Compound & Space group & System & Theory & Remark & Result & experimental value \\
\hline
Co$_2$CuTe (0001) & P$\bar{3}$m1 & - & r2SCAN meta-GGA & - & work function 4.41 eV & - \\
Ruddlesden-Popper Sr2SnO4 & I4/mmm & - & r2SCAN meta-GGA & - & B$_0$ 126 GPa & bulk modulus 122 GPa (powder, synchrotron XRD in a diamond anvil cell) \\
Rb$_3$TaTe$_4$ & Pnma & - & r²SCAN+rVV10 & - & ΔH$_f$ -0.98 eV/atom & - \\
Ni$_2$PtAl$_3$ (110) & Cmmm & spin-paired calculation & r2SCAN meta-GGA & - & γ$_{surf}$ 1.89 J/m^2 & - \\
Zr4SiCN4 & R3m & - & r2SCAN meta-GGA & - & volume per atom 11.8 Å3/atom & - \\
MnNi$_2$Ga$_4$ & R$\bar{3}$m & - & r2SCAN meta-GGA & - & elastic shear modulus 57 GPa; tensile modulus 149 GPa & - \\
Lu3Sc2Ga3O12 & Ia-3d & - & r2SCAN meta-GGA & - & mass density 7.13 g/cm³; energy above the convex hull of competing phases -2 meV per atom; cohesive energy of the solid 6.40 eV/atom & - \\
Lu2BiSc(BO3)4 & P1 & - & r2SCAN meta-GGA & - & self-trapping energy of the electron polaron 1.46 eV; electron polaron level below the CBM 3.11 eV; energy gain from electron self-localization on a metal or metalloid atom 1.46 eV & - \\
YPtSbO$_6$ (10$\bar{1}$2) & P$\bar{3}$1c & - & r2SCAN meta-GGA & on (10−12), O next to Pt, H to O & energy of H$_2$O fragments coadsorbed on neighboring sites, in the trial's functional -2.17 eV & - \\
Sr4Sc7HfZr4AsS23 & P1 & - & r²SCAN+rVV10 & - & net magnetic moment μ 0.00 Bohr magnetons per atom & - \\
YSc$_5$ZrC$_4$Sb$_2$HF & R3m & - & r2SCAN meta-GGA & - & ΔH$_f$ -1.13 eV/atom & - \\
HfFeSi2 & Pbam & elements: metals & r2SCAN meta-GGA & - & lowest energy change on exchanging the positions of two dissimilar atoms 2.03 eV & - \\
YZrMnAl$_3$ & P6$_3$mc & - & r2SCAN meta-GGA & - & net magnetic moment μ 0.00 Bohr magnetons per atom & - \\
Mg$_4$ZnO$_5$ & C2/m & - & r2SCAN meta-GGA & - & ΔH$_f$ -2.71 eV/atom & - \\
Co$_3$Cu & R$\bar{3}$m & - & r2SCAN meta-GGA & - & B$_0$ 198 GPa & - \\
TiSnMoO$_7$ (001) & P2$_1$/c & - & band alignment in G0W0 (on r²SCAN's bands) & - & E$_{vac}$ − E$_{VBM}$ at the G0W0 level 9.40 eV; E$_{vac}$ − E$_{CBM}$ (G0W0, most stable face) 6.23 eV & - \\